Computed values

RbCs5Br6 (P2/m, #10), -2.4% [100] uniaxial strain, lateral dimensions fixed by PW91 → computed Eg 4.42 eV
rutile germanium dioxide (P4_2/mnm, #136), external pressure of 2.5 GPa by HSE06@PBE → computed Eg 3.56 eV; vs experimental value: GeO2 (rutile, P42/mnm) at ambient pressure: band gap = 4.68 eV (10 K, optical absorption)